First-principles data

With PBE, we obtain for the orthorhombic MgAl2 (100) surface in Cmcm, orthorhombic (thickness t = 6.2 Å) a nearest-neighbor distance averaged over all atoms of 2.878 Å, a film thickness (nucleus to nucleus) of 4.397 Å and a minimum nearest-neighbour distance of 2.815 Å.
With r2SCAN, we obtain for a substitutional Na impurity at the Li site in chalcopyrite LiInTe2 (1/8 substitution) a unit-cell edge length a of 6.566 Å, a cell parameter along the c axis of 12.65 Å, a mean dopant-site bond length (CN = 4) of 2.969 Å and a change in average atomic volume of 2.048 %.
Calculations on the (11-20) surface of delafossite AgInO2 in R-3m (4.9 Å film) with PBEsol yield an EA of 4.49 eV.
Calculations on the orthorhombic NbMo5 (010) surface in Cmmm, orthorhombic (thickness t = 6.7 Å) with PBEsol yield a nearest-neighbor distance averaged over all atoms of 2.668 Å, a film thickness (nucleus to nucleus) of 4.644 Å and a minimum nearest-neighbour distance of 2.630 Å.
Calculations on the rhombohedral NaSbSSe (11-20) surface in R3m, rhombohedral (thickness t = 10.2 Å) with r2SCAN yield an EA of 3.59 eV.
With PET-OMAD-S+D3(BJ) (machine-learned potential), we obtain for hexagonal Cs5AgS3 in P-62m, hexagonal a C44 of 1.85 GPa, a frequency of the highest optical mode at Γ in the computed cell of 255.8 cm-1, a Poisson's ratio (Voigt–Reuss–Hill average) of 0.387, a longitudinal acoustic velocity (polycrystalline average) of 2.150 km s⁻¹, a S-wave velocity of the polycrystalline material of 0.924 km s⁻¹ and a Debye characteristic temperature from elastic data of 94.72 K.
Calculations on the rhombohedral GaAlO3 (11-20) surface in R3c, rhombohedral (thickness t = 4.9 Å) with PBE+D3(BJ) yield an EA of 4.71 eV.
With PBE+D3(BJ), we obtain for a sheet of rhombohedral Al2SeS in R3m, rhombohedral (2 monolayers) a calculated minimum direct energy gap of 2.512 eV.
With HSE06, we obtain for the rhombohedral In2CTe (11-20) surface in R3m, rhombohedral (thickness t = 8.0 Å) a calculated energy band gap of 1.14 eV.
Experimentally, SrFBr (P4/nmm) has a = 4.217, c = 7.337 Å. Calculations on matlockite-type SrFBr in P4/nmm with r2SCAN yield a unit-cell edge length a of 4.226 Å and a cell parameter along the c axis of 7.381 Å.
With WC, we obtain for monoclinic MgZnCd2O4 in Pm, monoclinic a heat of formation of -1.57 eV per atom.
With HSE06@PBE, we obtain for the monoclinic Be2CdZnTe3Se (010) surface in Cm, monoclinic (thickness t = 6.2 Å) an EA of 3.63 eV.
Calculations on the tetragonal HfTi2N3 (110) surface in I4/mmm, tetragonal (thickness t = 4.4 Å) with PBEsol yield a workfunction of 2.31 eV.
With Stillinger-Weber (force field), we obtain for triclinic Cd3Zn2S3TeSe in P1, triclinic a Voigt–Reuss–Hill shear modulus of 32.70 GPa, a VRH Young's modulus of 84.27 GPa, a frequency of the highest optical mode at Γ in the computed cell of 435.7 cm-1, an enthalpy of mixing ΔH_mix from the Cm end members Cd3Zn2S3Se2 and Cd3Zn2S3Te2 of 5.557 meV/atom, a Poisson's ratio (Voigt–Reuss–Hill average) of 0.288 and a longitudinal acoustic velocity (polycrystalline average) of 4.626 km s⁻¹.
Calculations on monoclinic Mg3Cd3Zn6Se8S4 in Cm, monoclinic with PBEsol yield a heat of formation of -0.80 eV per atom.
Calculations on HfZr2TiN4 in P2/m with r2SCAN yield a unit-cell edge length a of 5.488 Å, a b-axis lattice constant of 3.181 Å and a cell parameter along the c axis of 5.513 Å.
Calculations on the (11-20) surface of MgZnTe2 in R3m (11.0 Å film) with r2SCAN yield an EA of 3.26 eV.
With HSE03, we obtain for the hexagonal Mg2Cl3Br (11-20) surface in P-6m2, hexagonal (thickness t = 10.8 Å) a calculated energy band gap of 4.00 eV.
Calculations on a neutral Cu-site vacancy (8-fold site) in hexagonal CaCu5 in P6/mmm, hexagonal (supercell of 36 atoms) with PBEsol yield a near-Fermi-level density of states (DOS, window half-width ≈ 0.4 eV) of 0.405 states/eV per atom.
With MS2, we obtain for V substituting for Nb in NbSi3C4 in P3m1 (1 in 4) a near-Fermi-level density of states (DOS, window half-width ≈ 0.4 eV) of 0.200 states/eV per atom, a spin polarisation in the vicinity of the Fermi level of -9.57 %, a total spin magnetic moment of the cell of 1.85 μ_B and a largest single-site spin moment (m_max) of 0.628 μ_B.
Calculations on the monoclinic Ge5SSeTe3 (010) surface in Cm, monoclinic (thickness t = 4.1 Å) with PBE yield a valence band maximum below the vacuum level of 4.86 eV.
With PBEsol, we obtain for the orthorhombic WMo2 (001) surface in Fmmm, orthorhombic (thickness t = 13.3 Å) a nearest-neighbor distance averaged over all atoms of 2.667 Å, a film thickness (nucleus to nucleus) of 10.93 Å and a minimum nearest-neighbour distance of 2.644 Å.
With PBE, we obtain for a neutral Mn-site vacancy in rhombohedral CdMnS2 in R3m, rhombohedral (supercell of 28 atoms) a total spin magnetic moment of the cell of 28 μ_B and a largest single-site spin moment (m_max) of 4.492 μ_B.
Calculations on the (100) surface of PbSiGe2 in Pmn21 (6.3 Å film) with PBE (remark: doubtful) yield a near-Fermi-level density of states (DOS, window half-width ≈ 0.2 eV) of 0.244 states/eV per atom.
Calculations on chalcopyrite LiGaSe2 with MS2 yield an electron effective mass m* of 0.28 m_0.
With SevenNet-l3i5 (machine-learned potential), we obtain for Ir2PtNiSi4 in Pm a volume of 14.3 Å³ per atom.
Measurements on Sr (fcc, Fm-3m) find a work function of 2.74 eV (photoelectric). Calculations on the hexagonal close-packed Sr (10-10) surface (thickness t = 7.2 Å) with PBEsol yield a workfunction of 2.58 eV.
Calculations on the trigonal Cd2SSe (11-20) surface in P3m1, trigonal (thickness t = 4.2 Å) with PBE+D3(BJ) yield a valence band maximum below the vacuum level of 5.97 eV.
Calculations on a neutral O-site vacancy in orthorhombic KNa2AuO2 in Pnnm, orthorhombic (supercell of 24 atoms) with HSE06@PBE yield a calculated largest Eg near the Fermi energy of 2.322 eV and a calculated energy gap between occupied and unoccupied states of 2.322 eV.
Calculations on the orthorhombic ZrGeTe4 (110) surface in Cmc21, orthorhombic (thickness t = 7.7 Å) with r2SCAN yield an EA of 4.18 eV.
Calculations on the orthorhombic Sn2SiGe3 (100) surface in Imm2, orthorhombic (H-passivated thin film, t = 8.3 Å) with PBE+rVV10L yield an EA of 3.96 eV.
With r2SCAN, we obtain for a neutral Ti-site vacancy (site 2 of 4) in orthorhombic HfTi7Si8 in Fmmm, orthorhombic (32-atom supercell, referenced to the pure elements) (remark: doubtful) a defect formation enthalpy ΔHf of 1.28 eV.